Calculated properties

crystal & space group & system & method & remark & highest-frequency Γ mode without LO–TO splitting [cm-1] & experiment \\
\hline
C (carbon) & - & 2D sheet, -2% uniaxial strain in its plane, at right angles to a shortest lattice vector & GFN1-xTB (tight binding) & without LO-TO splitting & 1558 & - \\
hexagonal lanthanum oxide & P-3m1 & - & MACE-MPA-0 (machine-learned potential) & without LO-TO splitting & 407 & highest zone-centre phonon 408 cm⁻¹ (single crystal, Raman spectroscopy) \\
Ni2InSb & Immm & at 4 GPa & PBE & without LO-TO splitting & 154 & - \\
tetragonal CrHf3C2N2 & P4mm & - & MACE-MPA-0 (machine-learned potential) & without LO-TO splitting & 595 & - \\
hcp cobalt & P6_3/mmc & +1.6% biaxial strain in the (0001) plane, other dimensions held & r2SCAN & without LO-TO splitting & 107 & - \\
wurtzite InN & P63mc & +2.25% shear strain between [11-20] and [0001] & PBE+D3(BJ) & without LO-TO splitting & 540 & InN (F-43m): highest zone-centre phonon 457 cm⁻¹ (film, Raman scattering) \\
orthorhombic ordered Sn0.5Ge0.5O2 & Cmmm & +0.75% uniaxial strain along [010] & PET-MAD-S 1.6 (machine-learned potential) & without LO-TO splitting & 794 & - \\
Heusler AlFe2V & - & -1.5% uniaxial strain along [001] & LDA & without LO-TO splitting & 411 & - \\
trigonal Ga3NAs2 & P3m1 & - & PET-MAD-S 1.6 (machine-learned potential) & without LO-TO splitting & 579 & - \\
ZrPI & - & 2D sheet & LDA & without LO-TO splitting & 330 & - \\
ordered W0.5Mo0.5Se2 & - & 2D sheet & PBEsol & without LO-TO splitting & 343 & - \\
orthorhombic ordered Ta0.5Nb0.5P & Imm2 & +3% biaxial strain in the (001) plane & PBEsol & without LO-TO splitting & 390 & - \\
trigonal ordered Cd0.5Zn0.5S0.5Se0.5 & P3m1 & -1.5% biaxial strain in the (0001) plane & LDA & without LO-TO splitting & 295 & - \\
monoclinic FeCuSrO3 & P2/m & - & rigid-ion Morse (force field) & doubtful: it relaxed to a cell whose proportions differ from the given one's by over 8%; without LO-TO splitting & 778 & - \\
orthorhombic Sn2NiAg5 & Pmm2 & - & SevenNet-l3i5 (machine-learned potential) & without LO-TO splitting & 153 & - \\
titanium dioxide-II & Pbcn & +1.6% uniaxial strain along [001] & Buckingham (force field) & without LO-TO splitting & 841 & unstrained TiO2 (rutile, P42/mnm): highest zone-centre phonon 24.78 THz (B2g mode, Raman scattering) \\
orthorhombic ordered Ge0.25Si0.75O2 & Cmmm & +0.8% biaxial strain in the (001) plane & PBEsol & without LO-TO splitting & 884 & - \\
monoclinic GaInNAs & Pm & - & MACE-MPA-0 (machine-learned potential) & without LO-TO splitting & 511 & - \\
tetragonal Al2InP3 & I-4m2 & - & PET-MAD-S 1.6+D3(BJ) (machine-learned potential) & without LO-TO splitting & 439 & - \\
hexagonal Pt2Si3 & P6_3/mmc & +0.8% biaxial strain in the (0001) plane & PBE & without LO-TO splitting & 323 & - \\
orthorhombic AlGa2Sb3 & Imm2 & - & PET-MAD-S 1.6+D3(BJ) (machine-learned potential) & without LO-TO splitting & 321 & - \\
cubic ordered Ga0.5Al0.5Ni & Fm-3m & - & PBE & without LO-TO splitting & 293 & - \\
cubic MnTe (manganese telluride) & Fm-3m & - & PBEsol & not the ground state; without LO-TO splitting & 167 & MnTe (F-43m): highest zone-centre phonon 190 cm⁻¹ (film, 17 K, Raman scattering) \\
MoO3-II & P21/m & +1.6% uniaxial strain along [010] & r2SCAN+rVV10 & without LO-TO splitting & 1046 & unstrained MoO3 (Pnma): highest zone-centre phonon 1004 cm⁻¹ (298 K, b_u Mo-O stretch, infrared) \\
delta-WN & P-6m2 & -0.75% biaxial strain in the (0001) plane & LDA & without LO-TO splitting & 513 & - \\
tetragonal SrTiO3 (strontium titanate) & P4mm & - & r2SCAN+D3(BJ)-ATM & without LO-TO splitting & 553 & SrTiO3 (cubic perovskite, Pm-3m): highest zone-centre phonon 546 cm⁻¹ (earlier experimental reports) \\
trigonal Mo2Nb & P-3m1 & - & PBEsol & without LO-TO splitting & 238 & - \\
AlInO3 & R3c & - & MACE-MPA-0 (machine-learned potential) & without LO-TO splitting & 650 & - \\
tetragonal PtNiFe6 & P4/mmm & - & PET-OMat-S (machine-learned potential) & doubtful: it relaxed to a cell whose proportions differ from the given one's by over 8%; without LO-TO splitting & 289 & - \\
LuBiAl2O6 & P4/mmm & - & SevenNet-0 (machine-learned potential) & without LO-TO splitting & 830 & - \\
tetragonal Pb2InTaO6 (lead indium tantalate) & P4/mmm & - & MACE-MPA-0 (machine-learned potential) & without LO-TO splitting & 738 & - \\
trigonal AuRhCs4C4 & P-3m1 & - & PET-OMat-S (machine-learned potential) & without LO-TO splitting & 1776 & - \\